LaTiBi$_3$ intermetallic (Pbcm, #57); r2SCAN+rVV10; cell volume per atom 29 A^3/atom
YMg$_{10}$Ag$_2$ intermetallic (Fmmm, #69); r²SCAN; cell volume per atom 22 A^3/atom
sodium tetraiodoaluminate (Pnma, #62); r2SCAN+rVV10; cell volume per atom 40 A^3/atom; vs expt.: volume = 41.29 Å³/atom (diffraction)
KTlSnSe5 (I4/mcm); r2SCAN+rVV10; cell volume per atom 28 A^3/atom
cerium silver arsenide CeAgAs$_2$ (P4/nmm, #129); r2SCAN+rVV10; cell volume per atom 21 A^3/atom; vs expt.: volume = 21.88 Å³/atom (diffraction)
ScTi$_2$PN (Cmcm, #63); r²SCAN; cell volume per atom 14 A^3/atom
Ag$_2$GeS$_3$ (Cmc2$_1$, #36); r²SCAN; cell volume per atom 22 A^3/atom; vs expt.: volume = 22.06 Å³/atom (diffraction)
NbCoRu intermetallic (Imma, #74); r²SCAN; cell volume per atom 14 A^3/atom
Zn$_5$Se$_4$S (R3m, #160); r2SCAN+rVV10; cell volume per atom 22 A^3/atom
calcium platinum gallium phosphide Ca$_2$Pt$_7$GaP$_3$ (I$\bar{4}$m2, #119); r²SCAN; cell volume per atom 17 A^3/atom
BaSm$_4$Si$_3$O$_{12}$Se (P6$_3$, #173); r²SCAN; cell volume per atom 14 A^3/atom
barium aluminum oxide Ba$_{12}$Al$_{14}$O$_{33}$ (I$\bar{4}$, #82); r²SCAN; cell volume per atom 17 A^3/atom